First-principles data

According to DFT (r2SCAN), tetragonal YAu2Mg2 (I4/mmm, #139) has a phonon-limited basal-plane resistivity at 300 K of 13.40 μΩ cm, a phonon contribution to the c-axis resistivity at 300 K of 14.51 μΩ cm, an EPC constant λ of 0.420 and an electronic mean free path ℓ at 300 K of 8.157 nm.
According to N12-SX, Fe2BiNbO6 (R3) has a computed band gap of 2.71 eV.
According to DFT (r2SCAN), RbVCl6 (C2/m) has an average volume per atom of 29.3 Å³ per atom.
According to r2SCAN-L, hexagonal BaCuP (P63/mmc, #194) has a DOS near EF (about ±0.2 eV) of 0.108 states/eV per atom.
Experiment gives unstrained Ca2V2O7 (P-1) a band gap of 2.67 eV (powder, UV-visible absorption edge). According to r2SCAN+D3(BJ), triclinic calcium pyrovanadate (Ca2V2O7) (P-1, #2) (-1.5% uniaxial deformation along [010]) has a computed minimum direct energy gap of 3.267 eV.
According to PET-OMat-S (machine-learned potential), In5SnSb3Te (P1) (-2.4% uniaxial strain along [010]) (remark: without LO-TO splitting) has a highest Γ-point phonon frequency of 177 cm^-1.
According to PBE0, BaCa2SeO6 (R-3) (+2% biaxial strain in the (0001) plane) has a computed minimum direct energy gap of 5.521 eV, an E_strain of 8.217 meV per atom and a half-trace of the in-plane stress tensor (compression negative) of 4.475 GPa.
According to DFT (r2SCAN), cubic Laves phase NbCr2 (+1.6% uniaxial deformation along [001]) has a lowest zone-centre optic mode frequency (negative when imaginary) of 191.2 cm^-1.